Within HSE06, the (11-20) surface of PbRuTeO6 in P312 (5.3 Å film) is found to have a theoretical E_gap of 1.56 eV.
HfZrTiTe6 in P3m1 was studied in r2SCAN-L, where its DOS near EF (about ±0.4 eV) equals 0.367 states/eV per atom.
Within SevenNet-l3i5 (machine-learned potential), Ca3Ir4Sn4 in I-43m, #217 is found to have a Voigt–Reuss–Hill shear modulus of 12.66 GPa, a Hill-averaged Young's modulus of 36.38 GPa, an elastic modulus C11 of 103.0 GPa, an elastic modulus C12 of 91.55 GPa, an elastic modulus C44 of 21.40 GPa and a VRH Poisson's ratio of 0.436.
Ag_Nb (site 3 of 3) in 4H-NbSe2 in P-6m2, #187 (substituted fraction x = 1/12) was studied in r2SCAN+D3(BJ), where its DOS near EF (about ±0.4 eV) equals 0.704 states/eV per atom.
Au6Sn2Bi(001) surface in C2/c, #15 (14.0 Å thick) was studied in HSE06, where its theoretical E_gap equals 0.00 eV.
Within HSE06, ordered TaPtAl0.5In0.5 in P-4m2, #115 is found to have an atomic volume of 19.1 Å³ per atom.
ScRu3Sn2(10-10) surface in P-3m1, #164 (11.7 Å thick) was studied in BLYP, where its DOS near EF (about ±0.2 eV) equals 0.610 states/eV per atom.
Within r2SCAN, the (010) surface of CsKC2 in Pnma (8.8 Å film) is found to have an EA of 0.57 eV.
Within N12-SX, the (010) surface of Si in P21/m (3.8 Å film, hydrogen-capped) is found to have an EA of 2.19 eV.
Within r2SCAN, ordered Ge0.75Si0.25(110) surface in I-42d, #122 (4.0-Å-thick slab passivated with hydrogen) is found to have an ionization potential of 5.08 eV.
Within HISS, neutral V_O (4-fold site) in CuTi2O5 in C2/c, #15 (32-atom supercell) (remark: doubtful: a hybrid seldom loses a moment, so this one has probably kept a false state from its start) is found to have a theoretical widest band gap in the vicinity of the Fermi level of 0.707 eV, a theoretical E_LUMO − E_HOMO of 0.707 eV, a total spin magnetic moment of the cell of 0.000 μB and a largest atomic spin magnetic moment of 0.804 μB.
FeZn2(001) surface in I4_1/amd, #141 (21.8 Å thick) was studied in PBEsol, where its surface formation energy equals 1.99 J/m².
Within r2SCAN, Al substituting for Ge in Sr2Rh5Ge4 in Fmmm (1 in 12) is found to have a unit-cell edge length a of 5.788 Å, a b of 10.10 Å, a unit-cell edge length c of 14.22 Å, a mean distance between the dopant and its 5 nearest neighbours of 2.510 Å and a volume change per atom of -0.015 %.
Sb_P (site 1 of 8) in ordered In0.375Al0.625P in R3m, #160 (substituted fraction x = 1/24) was studied in mBEEF (remark: doubtful: it includes the strain energy of another functional's geometry), where its energy of substitution equals 1.31 eV.
Within PBEsol+SOC, Ba2RhNi2(10-10) surface in R-3m, #166 (3.7 Å thick) is found to have a max. abs. orbital moment on a single atom of 0.020 μB.
Within PBEsol+DMFT, neutral V_In in CoNiInSb in Pmma, #51 (32-atom supercell) is found to have a largest persistent d-electron local moment in the paramagnet of 0.792 μB and a largest equal-time local magnetic moment of any d shell of 1.548 μB.
Within PBEsol, Hf2MoPtSi2 in Pmn2_1, #31 is found to have a formation energy of -0.89 eV per atom.
Within PBEsol, neutral V_Ge (site 2 of 4) in Sn3Ge2Si2 in P1, #1 (28-atom supercell) is found to have a maximum atomic displacement in the host lattice of 2.621 Å.
Within HSE06, Pt4CuAl7 in R3m, #160 is found to have a DOS near EF (about ±0.4 eV) of 0.327 states/eV per atom.
Within sX-LDA, a neutral In vacancy (site 2 of 6) in In6Al2P5As3 in P1 (32-atom cell) is found to have a theoretical widest band gap in the vicinity of the Fermi level of 0.494 eV and a theoretical E_LUMO − E_HOMO of 0.000 eV.
The (010) surface of AcHO2 in P21/m (12.2 Å film) was studied in r2SCAN, where its ionization potential equals 4.01 eV.
Se_P in Ca5SbP2 in Fmmm, #69 (substituted fraction x = 1/8) was studied in r2SCAN+SOC, where its DOS near EF (about ±0.4 eV) equals 0.272 states/eV per atom.
The (010) surface of HgZn2Se3 in Cc (6.2 Å film) was studied in HSE06, where its theoretical E_gap equals 2.28 eV.
Neutral Vac_S in V4C2PS in P-6m2, #187 (32-atom supercell) was studied in PBEsol+DMFT, where its largest persistent d-electron local moment in the paramagnet equals 0.210 μB and its largest equal-time local magnetic moment of any d shell equals 1.810 μB.
RbAgC2(110) surface in P4/mmm, #123 (9.5 Å thick) was studied in r2SCAN+rVV10, where its ionization potential equals 5.05 eV.
Within AM05, neutral V_S (site 2 of 3) in CdZn5S3Se3 in R3, #146 (24-site supercell, all Δμ = 0 relative to the elemental phases) (remark: doubtful: it includes the strain energy of another functional's geometry) is found to have an E_form of 3.56 eV.
Neutral V_Au in MnAu2Al in P4/mmm, #123 (32-atom supercell) was studied in r2SCAN (remark: not the ground state), where its DOS near EF (about ±0.4 eV) equals 0.389 states/eV per atom, its spin polarization near the Fermi level equals -24.30 %, its total spin magnetic moment of the cell equals 33.91 μB and its largest atomic spin magnetic moment equals 4.260 μB.
Within r2SCAN, Zn substituting for Fe in CrFePt6 in P4/mmm (1 in 4) is found to have a unit-cell edge length a of 3.897 Å, a unit-cell edge length c of 7.791 Å, a mean distance between the dopant and its 12 nearest neighbours of 2.764 Å and a volume change per atom of -0.047 %.
As measured, Ag6GeSO8 (I41/amd) has a = 7.149, c = 18.063 Å (diffraction). Within r2SCAN, Ag6GeSO8 in I4_1/amd, #141 is found to have a unit-cell edge length a of 6.983 Å and a unit-cell edge length c of 18.29 Å.
Within r2SCAN, Cd2SnSiO6 in R3 is found to have a theoretical widest band gap in the vicinity of the Fermi level of 2.314 eV and a theoretical E_LUMO − E_HOMO of 2.314 eV.
Fe_Ni (next to 1 Co, 1 Ge, 7 Ni and 4 Si) in CoNi7Si2Ge2 in Pm, #6 (substituted fraction x = 1/14) was studied in PBEsol, where its energy of substitution equals 0.45 eV.
In_Ge (next to 2 Ge and 2 Si) in GeSi2 in Fmmm, #69 (substituted fraction x = 1/12) was studied in PBEsol (remark: doubtful), where its energy of substitution equals 0.86 eV.